Computed values

Q: What does DFT-PBE give for tetragonal CsO2 (2 GPa)?
A: The lattice constant a is 4.322 Å, the lattice constant c is 7.168 Å, the density is 4.089 g/cm³, the mean distance to the nearest neighbour is 1.869 Å, the shortest distance from Cs to its first shell of neighbours is 2.910 Å and the longest distance from Cs to its first shell of neighbours is 3.130 Å.
When CsO2 (I4/mmm) at ambient pressure is measured, a = 4.469, c = 7.324 Å (295 K, synchrotron X-ray powder diffraction). When CsO2 (tetragonal, I4/mmm) at ambient pressure is measured, the density is 3.77 g/cm³ (298 K).

Task: estimate the DFT-PBE result for Sc2InGaN4 (space group I4/mmm) (+1.5% equibiaxial strain in (001)).
Answer: lattice constant a 4.586 Å, lattice constant c 8.914 Å, density 5.856 g/cm³, mean distance to the nearest neighbour 2.188 Å, shortest distance from N to its first shell of neighbours 2.099 Å and longest distance from N to its first shell of neighbours 2.358 Å

Q: What does DFT-r2SCAN give for tetragonal PbTiO3 (space group P4mm)?
A: The lattice constant a is 3.867 Å, the density is 7.711 g/cm³ and the mean distance to the nearest neighbour is 1.994 Å.
Measurements on it find a = 3.904, c = 4.152 Å (tetragonal perovskite, 300 K) and a density of 7.82 g/cm³ (macedonite, tetragonal perovskite).

Q: What does DFT-PBEsol give for TiHfSi (space group P63/mmc) (+2.4% biaxial strain in the (0001) plane)?
A: The lattice constant a is 4.599 Å, the lattice constant c is 5.494 Å, the density is 8.398 g/cm³, the mean distance to the nearest neighbour is 2.686 Å, the shortest distance from Hf to its first shell of neighbours is 2.747 Å and the longest distance from Hf to its first shell of neighbours is 2.989 Å.

Task: estimate the DFT-PBE result for ordered NiGe0.5Si0.5 (space group Pmc21).
Answer: lattice constant a 3.450 Å, lattice constant b 5.733 Å, lattice constant c 5.252 Å, density 6.974 g/cm³, mean distance to the nearest neighbour 2.318 Å and shortest distance from Si to its first shell of neighbours 2.290 Å

Task: estimate the DFT-PBEsol result for Ti2Mo2CN (space group Imm2) (-1.6% equibiaxial strain in (100)).
Answer: lattice constant a 4.219 Å, lattice constant b 4.134 Å, lattice constant c 8.233 Å, density 7.255 g/cm³, mean distance to the nearest neighbour 2.016 Å and shortest distance from N to its first shell of neighbours 1.976 Å

Q: What does DFT-PBEsol give for Pt2AuAg (space group P2/m) (-0.75% equibiaxial strain in (001))?
A: The lattice constant a is 4.797 Å, the lattice constant b is 2.764 Å, the lattice constant c is 4.984 Å, the density is 18.47 g/cm³, the mean distance to the nearest neighbour is 2.764 Å and the shortest distance from Au to its first shell of neighbours is 2.764 Å.

Q: What does DFT-PBEsol give for HfZr2TiO8 (space group Pmm2)?
A: The lattice constant a is 3.528 Å, the lattice constant b is 3.530 Å, the lattice constant c is 10.29 Å, the density is 6.955 g/cm³ and the mean distance to the nearest neighbour is 2.026 Å.

Task: estimate the DFT (LDA) result for NaAg2PS4 (space group I-42m) (uniaxially strained by -2.4% along [001]).
Answer: lattice constant a 6.022 Å, lattice constant c 9.154 Å, density 3.981 g/cm³, mean distance to the nearest neighbour 2.245 Å, shortest distance from S to its first shell of neighbours 2.051 Å and longest distance from S to its first shell of neighbours 2.051 Å

Q: What does rev-vdW-DF2 give for PbGe2C (space group P3m1)?
A: The lattice constant a is 3.243 Å, the lattice constant c is 8.841 Å, the density is 7.518 g/cm³, the mean distance to the nearest neighbour is 2.215 Å, the shortest distance from Pb to its first shell of neighbours is 2.896 Å and the longest distance from Pb to its first shell of neighbours is 3.243 Å.

Q: What does PBE+D3(BJ) give for SiS2 (space group Ibam) (at 8 GPa)?
A: The lattice constant a is 5.137 Å, the lattice constant b is 8.017 Å, the lattice constant c is 5.359 Å, the density is 2.775 g/cm³ and the mean distance to the nearest neighbour is 2.115 Å.
When SiS2 (orthorhombic, Ibam) at ambient pressure is measured, the density is 2.02 g/cm³.

Task: estimate the PBE+U result for Li4Fe2O5 (space group C2/c).
Answer: lattice constant a 11.17 Å, lattice constant b 10.19 Å, lattice constant c 5.803 Å and β of the conventional cell 111.5 °

Task: estimate the DFT-PBEsol result for Hf3SiO8 (space group Cmmm) (remark: doubtful).
Answer: lattice constant a 6.576 Å, lattice constant b 6.591 Å, lattice constant c 6.169 Å and mean distance from the Hf site to its 6 nearest neighbours 2.069 Å

Task: estimate the DFT-PBEsol result for CuPt-ordered Ga2AsSb (space group R3m) (+2.4% biaxial strain in the (11-20) plane).
Answer: lattice constant a 4.230 Å, lattice constant c 20.93 Å, density 5.263 g/cm³, mean distance to the nearest neighbour 2.530 Å, shortest distance from Sb to its first shell of neighbours 2.611 Å and longest distance from Sb to its first shell of neighbours 2.698 Å

Q: What does DFT-PBEsol give for SnSi4C3Ge2 (space group R3m) (at 4.5 GPa)?
A: The lattice constant a is 3.407 Å, the lattice constant c is 43.74 Å, the density is 4.670 g/cm³, the mean distance to the nearest neighbour is 1.991 Å, the shortest distance from Sn to its first shell of neighbours is 2.120 Å and the longest distance from Sn to its first shell of neighbours is 2.120 Å.

Task: estimate the DFT-PBE result for Li2RhPtGa4 (space group R-3m) (+2% equibiaxial strain in (0001)).
Answer: lattice constant a 4.428 Å, lattice constant c 21.08 Å, density 8.223 g/cm³, mean distance to the nearest neighbour 2.611 Å, shortest distance from Rh to its first shell of neighbours 2.594 Å and longest distance from Rh to its first shell of neighbours 2.688 Å

Task: estimate the DFT-r2SCAN result for rhombohedral BiFeO3 (remark: not the ground state).
Answer: lattice constant a 5.598 Å, lattice constant c 13.98 Å, density 8.215 g/cm³ and mean distance to the nearest neighbour 2.011 Å
Experimentally, BiFeO3 (R3c) has a = 5.563, c = 13.829 Å (rhombohedral, ceramic, X-ray diffraction) and a density of 8.4 g/cm³.

Q: What does DFT-PBE give for Nb2AsP (space group Imm2) (-1% uniaxial strain along [100])?
A: The lattice constant a is 3.352 Å, the lattice constant b is 3.446 Å, the lattice constant c is 11.63 Å, the density is 7.212 g/cm³, the mean distance to the nearest neighbour is 2.562 Å and the shortest distance from As to its first shell of neighbours is 2.610 Å.

Q: What does DFT (LDA) give for ordered InBr0.5I0.5 (space group Cm) (-1% equibiaxial strain in (001))?
A: The lattice constant a is 14.96 Å, the lattice constant b is 4.501 Å, the lattice constant c is 12.92 Å, the density is 5.905 g/cm³, the mean distance to the nearest neighbour is 3.061 Å and the shortest distance from Br to its first shell of neighbours is 2.983 Å.

Q: What does DFT-PBEsol give for Pb3ZrTi2O9 (space group Cmmm)?
A: The lattice constant a is 5.651 Å, the lattice constant b is 16.94 Å, the lattice constant c is 4.019 Å, the density is 8.221 g/cm³ and the mean distance to the nearest neighbour is 2.088 Å.

Q: What does DFT-r2SCAN give for HfZrTi2Mo2N6 (space group Pm) (-2% equibiaxial strain in (001))?
A: The lattice constant a is 5.309 Å, the lattice constant b is 3.007 Å, the lattice constant c is 7.779 Å, the density is 8.579 g/cm³, the mean distance to the nearest neighbour is 2.104 Å and the shortest distance from Zr to its first shell of neighbours is 2.182 Å.

Q: What does DFT-PBE give for Hf2Ti2NbN5 (space group R3m)?
A: The lattice constant a is 3.115 Å, the lattice constant c is 38.14 Å, the density is 9.566 g/cm³, the mean distance to the nearest neighbour is 2.190 Å, the shortest distance from Hf to its first shell of neighbours is 2.209 Å and the longest distance from Hf to its first shell of neighbours is 2.252 Å.

Q: What does DFT-PBEsol give for ordered Si0.1Ge0.9 (space group Imm2) (-1% equibiaxial strain in (100))?
A: The lattice constant a is 4.030 Å, the lattice constant b is 19.81 Å, the lattice constant c is 5.592 Å, the density is 5.072 g/cm³, the mean distance to the nearest neighbour is 2.424 Å and the shortest distance from Si to its first shell of neighbours is 2.392 Å.

Q: What does DFT-r2SCAN give for CaCu5-type YCu5 (-1.5% equibiaxial strain in (0001))?
A: The lattice constant a is 4.933 Å, the lattice constant c is 4.082 Å, the density is 7.849 g/cm³, the mean distance to the nearest neighbour is 2.538 Å, the shortest distance from Y to its first shell of neighbours is 2.848 Å and the longest distance from Y to its first shell of neighbours is 3.202 Å.
Measurements on unstrained YCu5 (P6/mmm) find a = 4.984, c = 4.117 Å (diffraction).